Simulation summary

rhombohedral Be2Co(BO3)2 (R-3) / r2SCAN+U+rVV10 / bulk modulus 89 GPa
Sc3Ti5N8 (R-3m) / r2SCAN / bulk modulus 264 GPa
monoclinic MgScTiS4 (Pm) / r2SCAN / bulk modulus 79 GPa
MnFe2Zn (P4/mmm) / r2SCAN / bulk modulus 138 GPa
orthorhombic Cr3CoB2 (Fmm2), spin-paired calculation / r2SCAN / bulk modulus 317 GPa
orthorhombic Lu2Fe3Si4 (Cmcm) / r2SCAN / bulk modulus 126 GPa
cubic SrRu4O12 (Im-3) / r2SCAN / bulk modulus 103 GPa
triclinic PrB2O4Cl (P-1) / r2SCAN+rVV10 / bulk modulus 87 GPa
hexagonal MoAgAsS (P63mc) / r2SCAN+rVV10 / bulk modulus 104 GPa
hexagonal TaAu2 (P6/mmm) / r2SCAN / bulk modulus 209 GPa
tetragonal RbU2O6 (P4mm) / r2SCAN / bulk modulus 146 GPa
trigonal CaAl2C2 (P-3m1) / r2SCAN / bulk modulus 132 GPa
hexagonal tantalum arsenide (P-6m2) / r2SCAN / bulk modulus 185 GPa
hexagonal V3MoC4 (P63/mmc) / r2SCAN / bulk modulus 323 GPa
tetragonal SrCuO2 (P42/mmc) / r2SCAN+U / bulk modulus 125 GPa
hexagonal V2GeN (P63/mmc) / r2SCAN / bulk modulus 160 GPa
tetragonal Ti8MnPd3In4 (P4/mmm) / r2SCAN / bulk modulus 112 GPa
ReFe4 (Fmmm) / r2SCAN / bulk modulus 204 GPa
tetragonal Ti2MoCo4Al (P4/mmm) / r2SCAN / bulk modulus 182 GPa
Nb8Co4C9 (C2/m) / PBEsol / bulk modulus 256 GPa
tetragonal barium molybdate / r2SCAN / bulk modulus 63 GPa; vs expt.: bulk modulus 56 GPa (scheelite, high-pressure synchrotron powder X-ray diffraction)
MnP-type vanadium monosulfide / PBEsol / bulk modulus 172 GPa
monoclinic LaMoN3 (C2/c) / PBEsol / bulk modulus 90 GPa
TaO2 (Immm) / r2SCAN+rVV10 / bulk modulus 173 GPa
triclinic Ni12Ga7GeAs4 (P1) / r2SCAN / bulk modulus 141 GPa
triclinic ZrPS4Cl (P-1) / r2SCAN+rVV10 / bulk modulus 17 GPa
tetragonal La3Mn2N6 (I4/mmm) / r2SCAN / bulk modulus 160 GPa
tetragonal ordered Mg0.25Zn0.75O (I4/mmm) / r2SCAN / bulk modulus 186 GPa
hexagonal strontium carbonate (P63/m) / r2SCAN / bulk modulus 20 GPa; vs expt.: SrCO3 (Pnma): bulk modulus 64 GPa (Brillouin scattering)
orthorhombic K2ZnTe2 (Ibam) / r2SCAN+rVV10 / bulk modulus 21 GPa
rhombohedral MnTcO3 (R3c) / r2SCAN+U / bulk modulus 206 GPa
monoclinic NaSrNbVO6 (P21) / r2SCAN / bulk modulus 116 GPa